Simulation summary

At the r2SCAN level, RaMnSbF in P4/nmm (remark: not the ground state; doubtful) shows a formation enthalpy of -1.95 eV/atom. At the r2SCAN level, the (010) surface of GaTaO4 in Pna21 (9.3 Å film) shows an E_vac − E_CBM of 4.53 eV. At the PBEsol level, the Mn₂Ga₂Ge (101̄0) surface in P3̄m1 (7.1 Å thick film) shows a magnetic moment of 0.96 μB per atom. At the r2SCAN level, HfTa₂Mn₃ in P4/mmm shows a volume per atom of 14.6 Å³ per atom. At the SG4 level, the Pd₈AuSn₂ (001) surface in Immm (6.0 Å thick film) (remark: doubtful: it includes the strain energy of another functional's geometry) shows a γ_surf of 1.71 J/m². Experiment gives undoped La3Au3Sb4 (I-43d) a band gap of 0.15 eV (polycrystal, optical reflectivity). According to HSE06, mercury incorporated on the gold sublattice in La₃Au₃Sb₄ in I4̄3d (on 1 of 12 sublattice sites) has a computed widest band gap in the vicinity of the Fermi level of 0.761 eV and a computed HOMO-LUMO energy gap ΔEHL of 0.000 eV. According to PET-OMat-S (machine-learned potential), selenium incorporated on the sulfur sublattice (site 2 of 4) in Ag₂ZnSiS₄ in Pc (on 1 of 16 sublattice sites) has an energy of substitution of 0.27 eV. At the SOGGA level, a neutral calcium vacancy defect in Ca₂Rh₃As in R3̄m (cell size N_atoms = 24) shows a DOS within ~0.4 eV of EF of 0.666 states/eV per atom. At the HSE06 level, the CoPt₃Ni₂ (100) surface in C2/m (12.9 Å thick film) (remark: doubtful: it includes the strain energy of another functional's geometry) shows a γ_surf of 1.27 J/m². At the r2SCAN level, arsenic incorporated on the selenium sublattice (site 1 of 2) in Hg₄SSe₃ in Pmn2₁ (on 1 of 12 sublattice sites) (remark: doubtful) shows a net μ_spin per cell of 0.500 Bohr magnetons and a largest single-site spin moment (m_max) of 0.089 Bohr magnetons. According to HSE06, gadolinium incorporated on the yttrium sublattice in YSc₂Pd₄In in R3̄m (on 1 of 4 sublattice sites) has an energy of substitution of 0.35 eV. At the LDA level, arsenic incorporated on the sulfur sublattice in Ti₄C₂SSe in P6̄m2 (on 1 of 4 sublattice sites) shows a DOS within ~0.4 eV of EF of 0.318 states/eV per atom. According to r²SCAN+D4, Br substituting for F in a sheet of CuF3 (1 in 24) (remark: doubtful) has an E_vac − E_VBM of 9.28 eV. According to PBEsol, the NiSeS (001) surface in P2₁3 (8.5 Å thick film) has a γ_surf of 0.39 J/m². At the optB88-vdW level, hafnium incorporated on the scandium sublattice (site 1 of 3) in Y₂Sc₃InN₆ in Pm (on 1 of 6 sublattice sites) shows a computed widest band gap in the vicinity of the Fermi level of 0.413 eV and a computed HOMO-LUMO energy gap ΔEHL of 0.000 eV. At the r2SCAN level, the InGa₄As₃Sb₂ (112̄0) surface in R3m (8.4 Å thick film) shows an E_vac − E_CBM of 3.88 eV. At the PBEsol level, the (110) surface of Hf2Pt3Pd in P4mm (4.8 Å film) shows a WF of 4.40 eV. At the PBEsol level, Cd₃Hg₄STe₆ in Cm shows a formation enthalpy of -0.26 eV/atom. At the PBEsol+SOC level, a neutral copper vacancy defect in CrPt₆Cu in Fm3̄m (cell size N_atoms = 32) (remark: doubtful) shows a net μ_spin per cell of 8.639 Bohr magnetons. According to HSE06, the Cs₄RuO₄ (010) surface in C2/m (9.9 Å thick film) has a largest single-site spin moment (m_max) of 1.149 Bohr magnetons. According to r²SCAN+rVV10, Ni₃CuAl₄ in Pmmm has a DOS within ~0.4 eV of EF of 0.327 states/eV per atom. According to optB88-vdW, the RhNiP (101̄0) surface in P6̄2m (5.1 Å thick film) (remark: doubtful: it includes the strain energy of another functional's geometry) has a γ_surf of 1.65 J/m². At the r²SCAN+SOC level, the Rh₅Cu (101) surface in P4/mmm (5.2 Å thick film) shows a WF of 4.78 eV. At the PET-OMAD-S (machine-learned potential) level, Rb₂H₂Te in C2/c shows a bulk elastic modulus of 12 GPa. At the r2SCAN level, the V₃Ru₄Zn (112̄0) surface in R3̄m (4.2 Å thick film) shows a WF of 4.74 eV. According to LDA, the Hf₂PdCu₂ (100) surface in P4/mbm (13.6 Å thick film) (remark: doubtful: it includes the strain energy of another functional's geometry) has a γ_surf of 2.20 J/m². At the r2SCAN level, the Ru₂RhAl₃ (110) surface in P4/mmm (4.2 Å thick film) shows a WF of 4.76 eV. According to BEEF-vdW, the MgPdAu₆ (100) surface in I4/mmm (10.0 Å thick film) has a WF of 4.96 eV. According to HISS, the EuAu₂Ge₂ (100) surface in I4/mmm (4.4 Å thick film) has a magnetic moment of 1.50 μB per atom. According to PBEsol, a neutral nitrogen vacancy defect (next to 3 Ge and 1 Si) in ZrGe₄SiN₈ in R3m (28-atom supercell, referenced to the pure elements) has a formation enthalpy of 3.13 eV. At the r2SCAN level, a neutral aluminum vacancy defect in AlBNP in Pmc2₁ (cell size N_atoms = 64) shows a maximum displacement of a host atom from its unrelaxed position of 0.225 angstrom. According to rVV10, a sheet of Co2AsTe2 in P63/mmc (1 layer) has a WF of 4.72 eV.